DFT results

formula, space group, case, theory, calculated band gap [eV], experiment
orthorhombic ordered CdS0.5Te0.5, Pmn2_1, -, HSEsol, 1.07, -
CmAs, -, "(001) film, about 12 Å thick, with Sn for the outermost Cm", TM, 0.00, -
orthorhombic ordered CsMgZn3As2.5P0.5, Fmm2, -, r2SCAN0, 1.85, -
orthorhombic ordered AlP0.25As0.25Sb0.5, Amm2, -, r2SCANh, 1.45, -
hexagonal BaPt, P6_3/mmc, -, HSE, 0.00, -
monoclinic ordered PbS0.2Se0.6Te0.2, Cm, -, mBEEF, 0.81, -
orthorhombic ZrSSe, Pmn2_1, "2D sheet, 2L", HSE06+D3, 1.45, "bulk ZrSSe (alloy, P-3m1): band gap = 1.32 eV (optical absorption)"
GdOs2Si2, I4/mmm, -, HSE, 0.00, -
monoclinic PdGeBi(100) surface, C2/m, 8.8 Å thick film, r2SCAN+rVV10, 0.00, -
Y2Pt, Pnma, -, HSE, 0.00, -
PtNi2Al3, P-3m1, "(10-10) surface, 3.6 Å film", HISS, 0.00, -
tetragonal ZnAs2(001) surface, P4_32_12, 14.5 Å thick film, HSEsol, 1.80, "bulk ZnAs2 (monoclinic, P21/c): band gap = 1.05 eV (exciton optical spectroscopy)"
monoclinic La6PtSe5(010) surface, C2/m, 12.8 Å thick film, GGA-PBEsol, 0.00, -
tetragonal Ca3ZrPd4, P4/mmm, -, HSE, 0.00, -
tetragonal Ca5Pd4Ag(110) surface, P4/mmm, 7.4 Å thick film, HSE12s, 0.00, -
tetragonal LaRhGe, I4_1md, -, r²SCAN, 0.00, -
tetragonal Mg3Pd2In, P4/mmm, -, r2SCAN+SOC, 0.00, -
orthorhombic Ca2GeP2(100) surface, Cmc2_1, 7.6 Å thick film, r2SCAN+D3(BJ), 0.79, -
Ge3Se2Te, P21/m, "(010) surface, 4.0 Å film", HISS, 2.11, -
trigonal NaAg2TlSe2(11-20) surface, P-3m1, 11.1 Å thick film, HISS+SOC, 1.41, -
HfNbTi2C4, Cm, "(010) surface, 6.3 Å film", HSE, 0.00, -
CuSnSb, F-43m, "(110) surface, 6.9 Å film", WC, 0.00, -
hexagonal Ca3MnGa3Ge2(10-10) surface, P-62m, 12.0 Å thick film, HSE, 0.00, -
tetragonal AgBSe2(110) surface, I-42d, 8.0 Å thick film, vdW-DF-C09, 1.82, -